Compound; Symmetry; System; Theory; Volume [Å³ per atom]; observed
ordered Cd0.75Hg0.25Te; Pmm2; -; HSE06; 35.3; -
Ti2CrIr2CuGa2; P-4m2; P-4m2 order with 67% unlike pairs; r2SCAN; 13.8; -
CoPt7Si2; I4/mmm; -; r2SCAN; 15.1; -
Fr4NaAg3S4; C2/m; at p = 4 GPa; r2SCAN; 30.2; -
W2S3Se; R3m; -; r2SCAN+D3(BJ); 18.6; -
Rh4Ni3PtGe4; P-43m; at p = 3 GPa; HSE06; 14.4; -
Rb2MgIBr3; Immm; at p = 4.5 GPa; HSE06; 31.9; -
YGa; Cmcm; -2% uniaxial deformation along [100]; r2SCAN; 23.7; unstrained YGa (Cmcm): volume = 23.79 Å³/atom (diffraction)